First-principles data

Formula  Symmetry  Theory  Remark  Average volume per atom [Å³/atom]  experiment
Ta2O5 (tantalum pentoxide)  Pbam  MACE-MPA-0 (machine-learned potential)  doubtful: it relaxed to a cell whose proportions differ from the given one's by over 8%  17.4  Ta2O5 (Pmmm): volume = 12.73 Å³/atom (diffraction)
HgZnSnSe4  I-4  DFT (PBEsol)  -  26.8  -
Na2ClBr  R-3m  PET-OMAD-S (machine-learned potential)  -  24.1  -
zincblende mercury sulfide  -  Stillinger-Weber (force field)  -  25.1  volume = 25.05 Å³/atom (diffraction)
luzonite-type InGa3As4  -  DFT-LDA  -  23.3  -
Sr2ZrTiO6  I4/m  MACE-MPA-0 (machine-learned potential)  -  13.3  -
Mn4Co3NiAl4Si4  P-43m  DFT (PBE)  -  11.3  -
In2SeS  Cm  MACE-MPA-0+D3(BJ) (machine-learned potential)  -  28.6  -
Li2SeO4  P21/c  SevenNet-0 (machine-learned potential)  -  13.7  Li2SeO4 (R-3): volume = 12.41 Å³/atom (diffraction)
rutile titanium dioxide  -  DFT (PBEsol)  -  10.3  volume = 10.38 Å³/atom (diffraction)
NbNiSi  F-43m  DFT-LDA  -  14.4  -
RuRh  C2/m  DFT (PBE)  -  13.9  -
NaLaHf2O6  I-42m  DFT (PBE)  -  13.5  -
NbSi3C4  R3m  PET-MAD-S 1.6 (machine-learned potential)  -  11.3  -
AgCuAl  C2/m  PET-OMat-S (machine-learned potential)  -  15.1  -
In2PSb  R3m  DFT (PBEsol)  -  30.3  -